CdGaSbS [R3m] by r2SCAN+rVV10 -> volume 26.8 Å³ per atom
Rb16MgFe15F48 [Fmmm] by r2SCAN+U -> volume 14.5 Å³ per atom
rhombohedral BOYS [R-3] by r2SCAN -> volume 13.0 Å³ per atom
monoclinic PbCu$_{2}$O$_{2}$ [C2/c] by r2SCAN+rVV10 -> volume 14.7 Å³ per atom [measured: volume 15.08 Å³/atom (diffraction)]
tetragonal NaMgSb [P4/nmm] by r2SCAN+rVV10 -> volume 26.9 Å³ per atom [measured: volume 27.57 Å³/atom (diffraction)]
triclinic MgSc$_{10}$Hf$_{4}$O$_{24}$ [P-1], NSP calculation by r2SCAN -> volume 11.7 Å³ per atom
orthorhombic CuSbSe [Pmn2$_{1}$] by r2SCAN -> volume 21.4 Å³ per atom
tetragonal Mg$_{4}$AuIn$_{2}$ [I4/mmm] by r2SCAN+rVV10 -> volume 21.9 Å³ per atom
tetragonal KCr$_{4}$O$_{8}$ [I4/m] by r2SCAN -> volume 10.7 Å³ per atom
monoclinic YMnTeO$_{6}$ [C2/c] by r2SCAN+U -> volume 12.4 Å³ per atom
tetragonal GdCo$_{4}$B$_{4}$ [P4$_{2}$/nmc] by r2SCAN -> volume 9.7 Å³ per atom
cubic Mg$_{3}$Rh$_{4}$Sn [Im-3m] by r2SCAN -> volume 15.1 Å³ per atom
orthorhombic Sr$_{3}$As$_{4}$ [Fdd2] by r2SCAN+rVV10 -> volume 28.3 Å³ per atom [measured: volume 28.30 Å³/atom (diffraction)]
orthorhombic Pr$_{3}$GaO$_{6}$ [Cmc2$_{1}$] by r2SCAN -> volume 15.4 Å³ per atom
monoclinic AgBi$_{5}$Nb$_{4}$O$_{18}$ [Cm] by r2SCAN+rVV10 -> volume 13.3 Å³ per atom
orthorhombic MoS$_{5}$ [Cmcm] by rev-vdW-DF2 -> volume 20.3 Å³ per atom
SnGe3 [P-4m2] by r2SCAN -> volume 25.8 Å³ per atom
YHfB4 [Pmmm] by r2SCAN -> volume 11.0 Å³ per atom
Li2Tl2GeTe4 [Fmm2] by r2SCAN+rVV10 -> volume 29.0 Å³ per atom
orthorhombic Y$_{3}$Rh$_{3}$Ga$_{8}$ [Immm] by r2SCAN -> volume 17.8 Å³ per atom
tetragonal barium molybdate by r2SCAN+rVV10 -> volume 16.5 Å³ per atom [measured: volume 16.67 Å³/atom (298 K, diffraction)]
hexagonal Sr$_{3}$Rh(CN)$_{3}$ [P6$_{3}$/m] by r2SCAN -> volume 18.5 Å³ per atom
orthorhombic BaPtSn$_{3}$ [Cmmm] by r2SCAN+rVV10 -> volume 27.8 Å³ per atom
hexagonal YAl$_{3}$C$_{3}$ [P6$_{3}$/mmc] by r2SCAN+rVV10 -> volume 12.5 Å³ per atom
ThNiSn [F-43m] by r2SCAN -> volume 23.5 Å³ per atom [measured: volume 23.31 Å³/atom (diffraction)]
tetragonal Ag$_{16}$Mg$_{7}$SnGe$_{8}$O$_{32}$ [I-4] by r2SCAN -> volume 14.0 Å³ per atom
Ag2HgSnTe3S [Cm] by r2SCAN+rVV10 -> volume 30.6 Å³ per atom
cubic Pb$_{8}$CrZr$_{7}$O$_{24}$ [Pm-3m] by r2SCANh -> volume 13.9 Å³ per atom
tetragonal Ca$_{2}$Sn$_{2}$O$_{5}$Cl$_{2}$ [I4/mmm] by r2SCAN+rVV10 -> volume 16.5 Å³ per atom
tetragonal PbLaO$_{2}$Cl [I4mm] by r2SCAN+rVV10 -> volume 20.2 Å³ per atom
monoclinic GeSiTe$_{3}$ [P2$_{1}$/c] by r2SCAN+rVV10 -> volume 31.2 Å³ per atom
cubic CdIn$_{2}$Se$_{2}$S$_{2}$ [F-43m] by r2SCAN -> volume 25.0 Å³ per atom